How well do first-principles methods describe RbScO2 (R-3m)?

### Lattice constant c
| source | value | notes |
|---|---|---|
| LDA | 18.8 Å | calculated |
| r²SCAN | 21.43 Å | calculated |
| PBEsol | 19.05 Å | calculated |
| measured | 19.2 Å | powder, X-ray diffraction |

### Lattice constant a
| source | value | notes |
|---|---|---|
| LDA | 3.194 Å | calculated |
| PBEsol | 3.24 Å | calculated |
| r²SCAN | 3.276 Å | calculated |
| measured | 3.25 Å | α, α-NaFeO2 type, powder |